r2SCAN gives orthorhombic HfFeAl (space group Imma) a crystal density of 9.24 g/cm³, an energy above the convex hull of competing phases of 9 meV/atom, an energy of cohesion of 5.26 eV/atom and a density of states at the Fermi energy of 0.53 per eV per atom. r2SCAN gives a (110) slab of tetragonal WRu₂Ir (space group P4/mmm) a work function Φ of 4.33 eV. r2SCAN gives orthorhombic PbSc₂S₄ (space group Pnma) a mean atomic volume of 21.7 Å^3/atom. When it is measured, the volume is 21.40 Å³/atom (diffraction). r2SCAN predicts that a (010) slab of monoclinic ThFeGe₂ (space group P2₁/m) has a work function Φ of 3.93 eV.